Calculated properties

crystal & symmetry & case & method & remark & result & observed \\
\hline
LaIrGeSi2 & I4mm & - & r2SCAN & - & EFG tensor eigenvalue V_zz for Ir -6.64 ×10²¹ V/m²; η_Q(Ir) 0.00 & - \\
rock-salt PbTe & Fm-3m & Pb on Te's site & HSE06 & - & double acceptor level (-/2-) above E_v 0.50 eV; double acceptor level (-/2-) below E_c 0.65 eV & - \\
Cu2TcBr6 & R-3 & - & r²SCAN + SOC & - & MCA constant 0.042 MJ/m³; magneto-crystalline anisotropy energy E_MCA 0.059 meV per magnetic atom & - \\
Ba2IrO3 & Immm & - & r2SCAN & - & magnitude of the Ir quadrupole coupling constant 262 MHz; Ir NQR frequency ν_NQR (highest line) 132 MHz & - \\
lead sulphide (PbS) & P63/mmc & - & r²SCAN+rVV10 shifted to the HSE06 gap & - & direct absorption coefficient at 589 nm 4.6 per μm & - \\
Na2HgTe2 & Ibam & - & r²SCAN+rVV10 & - & magnitude of the Hg quadrupole coupling constant 49.5 MHz; Hg NQR frequency ν_NQR (highest line) 27.9 MHz & - \\
LaNbO4 & I41/a & Nb on La's site & r²SCAN with HSE06 band edges & - & zero-phonon transition energy for hole capture by the q = +1 defect 3.25 eV; Franck–Condon relaxation energy on hole trapping by the +1 charge state 0.80 eV; avg. phonon energy (h⁺ capture at q = +1) 65 meV; lower bound on the Huang–Rhys factor S for hole capture in charge state +1 12.4; classical activation energy for non-radiative capture of a hole by the defect with charge +1 1.87 eV; PL peak position for radiative hole capture by the +1 charge state 2.45 eV & - \\
Au4La2Zn5 & Fmmm & - & r2SCAN & - & EFG tensor eigenvalue V_zz for Au -16.3 ×10²¹ V/m²; η_Q(Au) 0.40 & - \\
Ba4Ga2Zn3 & C2/m & - & r2SCAN & - & magnetization M 0.0 μ_B/atom & - \\
BaSr3Zn2 & P4mm & - & r2SCAN & - & ρ × λ (worst axis) 65.7 ×10⁻¹⁶ Ω m²; spin polarisation of the current 0.0 % & - \\
AuCaP & P63/mmc & free carriers (electrons) & HSE06 + SOC & - & peak thermoelectric power factor per relaxation time at 300 K 22 ×10¹⁰ W/(m K² s); peak thermoelectric power factor per relaxation time at 600 K 67 ×10¹⁰ W/(m K² s); peak thermoelectric power factor per relaxation time at 900 K 110 ×10¹⁰ W/(m K² s) & - \\
Li2NiAlO4 & P2/m & - & r²SCAN+U & - & electron effective mass along the b axis 3.3 m0; electron mass 7° off the [101] direction 3.8 m0; electron mass 8° off the [10−1] direction 18 m0 & - \\
GaLaPtSi & Cmcm & - & r2SCAN & - & EFG tensor eigenvalue V_zz for Pt -0.90 ×10²¹ V/m²; η_Q(Pt) 0.68 & - \\
bismuth oxysulfide (Bi2O2S) & Pnnm & - & HSE06 + SOC & - & undoped thermopower at 600 K with ∇T along a -721 uV/K; intrinsic b-axis thermopower at 600 K -1054 uV/K; Seebeck coefficient along c at zero doping and T = 600 K -385 uV/K & - \\
Rb & Im-3m & - & LAK & - & bulk modulus B 3 GPa & bulk modulus = 2.6 GPa (cubic, 298 K) \\
NiTe2 contact to 1L-BiOI & - & - & r²SCAN+rVV10 with HSE06 band edges & this method failed a lab check: a barrier's change between two contacts, against spectra & Schottky barrier to the conduction band -0.228 eV & - \\
Co4Ni8Cu & C2/m & - & r²SCAN + SOC & - & magnetocrystalline anisotropy field μ₀H_A 0.17 T; magnetic hardness parameter 0.28; upper bound on (BH)_max 129 kJ/m³ & - \\
junction between Al0.1875Ga0.8125As0.375Sb0.625 and GaSb, coherently strained to (001)-oriented GaSb & - & - & HSE06 + SOC & - & CBM of GaSb relative to Al0.1875Ga0.8125As0.375Sb0.625 0.177 eV; calculated bandgap of Al0.1875Ga0.8125As0.375Sb0.625 0.558 eV & - \\
CrPd2Ag & P4/mmm & - & r²SCAN + SOC & - & Cr orbital moment for magnetization along the c axis 0.000 Bohr magnetons; orbital moment of Cr for a-axis magnetisation 0.003 Bohr magnetons & - \\
glassy As11Sb17Se61S11 & - & - & r²SCAN+rVV10 & - & average coordination number Z 2.290; energy of formation -0.059 eV atom⁻¹ & - \\
filled skutterudite Os4Sb12Sr & - & 189Os Mössbauer parameters & r2SCAN & - & Os Mössbauer quadrupole coupling constant e²qQ 9.20 mm/s; EFG tensor eigenvalue V_zz for Os 12.9 ×10²¹ V/m²; η_Q(Os) 0.00 & - \\
Bi2Se3 & P21/m & - & HSE06 + SOC & - & number density of carriers of each sign without doping at 300 K 9.6e+13 cm⁻³ & - \\
LiCu3TiS4 & P-43m & on the r2SCAN structure & G0W0 from HSE06 & - & calculated VBM–CBM gap 2.9 eV & band gap = 2.23 eV (powder, diffuse reflectance) \\
MgNbPt6 & P4/mmm & - & r2SCAN & - & EFG tensor eigenvalue V_zz for Nb -0.07 ×10²¹ V/m² & - \\
AuMg3Pt2Y3 & P-62m & - & r2SCAN & - & EFG tensor eigenvalue V_zz for Pt 18.0 ×10²¹ V/m²; η_Q(Pt) 0.00; EFG tensor eigenvalue V_zz for Au 8.29 ×10²¹ V/m²; η_Q(Au) 0.00; magnitude of the Au quadrupole coupling constant 110 MHz; Au NQR frequency ν_NQR (highest line) 54.8 MHz & - \\
Mo2OsTa6 & C2/m & - & r2SCAN & - & magnitude of the Os quadrupole coupling constant 109 MHz; Os NQR frequency ν_NQR (highest line) 54.4 MHz & - \\
CoGa3Ir4 & I4/mmm & - & r2SCAN & - & EFG tensor eigenvalue V_zz for Ir 3.72 ×10²¹ V/m²; η_Q(Ir) 0.53 & - \\
CFe6Zn2 & P4/mmm & - & r²SCAN + SOC & - & MCA constant 1.16 MJ/m³; magneto-crystalline anisotropy energy E_MCA 0.12 meV per magnetic atom; magnetocrystalline anisotropy field μ₀H_A 1.8 T; magnetic hardness parameter 0.73; upper bound on (BH)_max 547 kJ/m³ & - \\
Al4Cu3Fe & P4/mmm & - & r²SCAN + SOC & - & Fe orbital moment for magnetization along the c axis 0.025 Bohr magnetons; orbital moment of Fe for a-axis magnetisation 0.027 Bohr magnetons & - \\
CuLa2NiO6 & R-3 & - & r2SCAN & - & Curie point 339 K; Curie-Weiss temperature θ_CW 231 K & - \\
Au2Ni7 & P-31m & - & r2SCAN & - & EFG tensor eigenvalue V_zz for Au 8.12 ×10²¹ V/m²; η_Q(Au) 0.00; magnitude of the Au quadrupole coupling constant 107 MHz; Au NQR frequency ν_NQR (highest line) 53.7 MHz & - \\
monoclinic Cu2S3Si & - & - & GW (G0W0 from r²SCAN) & - & calculated minimum direct band gap 2.44 eV; calculated band-gap energy (incl. SOC) 2.44 eV; calculated min. direct gap (incl. SOC) 2.44 eV & band gap = 2.56 eV (powder) \\